First-principles data

At the PBE+D3(BJ) level, ordered Mg0.375Zn0.625O (space group P3m1, no. 156) (ε_biax = -1% in the (11-20) plane) shows a computed electronic band gap of 1.39 eV. According to GGA-PBE, ordered Ba0.5Ca0.5TiO3 (space group P4/mmm, no. 123) ((110) plane strained biaxially by +4.5%, remaining dimensions unchanged) has a computed electronic band gap of 1.50 eV. According to r²SCAN+rVV10, InSbSe2Te (space group R3m, no. 160) (using the BiSbSe2Te cell parameters) has a computed electronic band gap of 0.61 eV. At the SCAN level, Fe2BiAlO6 (space group R3, no. 146) (under uniaxial strain of +1.5% in the [0001] direction, other dimensions fixed) shows a computed electronic band gap of 1.29 eV. In the lab, unstrained GaP0.5As0.5 (alloy, F-43m) shows a band gap of 2.0 eV (300 K). According to DFT-LDA, ordered GaP0.5As0.5 (space group Cm, no. 8) (ε_biax = -1% in the (100) plane) has a computed electronic band gap of 1.10 eV. When unstrained SrTiO3 (perovskite, Pm-3m) is measured, the band gap is 3.25 eV (indirect). At the GW (G₀W₀@LDA) level, cubic SrTiO3 (space group Pm-3m) (+4.5% biaxial strain in the (001) plane) shows a computed electronic band gap of 3.07 eV. According to RPBE, ordered Ba0.5Ca0.5CuSi (space group Pmm2, no. 25) (using the BaCaAu2Si2 cell parameters) has a computed electronic band gap of 0.00 eV. According to GW (G₀W₀@PBEsol), Ge2Ga2O5 (space group P-3m1, no. 164) has a computed electronic band gap of 1.10 eV. According to PBE0, Al6PAs2Sb3 (space group P3m1, no. 156) (ε_biax = +2.25% in the (0001) plane) has a computed electronic band gap of 1.67 eV. According to GGA-PBE, a sheet of CdBr2 has a computed electronic band gap of 3.21 eV. At the HSE06@PBE level, a 2D sheet of Pt2HfSSe5 (+2% uniaxial strain along the shortest lattice vector, other dimensions fixed) shows a computed electronic band gap of 1.42 eV. According to WC, orthorhombic nickel germanide (space group Pnma, no. 62) ((010) plane strained biaxially by -3%, remaining dimensions unchanged) has a computed electronic band gap of 0.00 eV.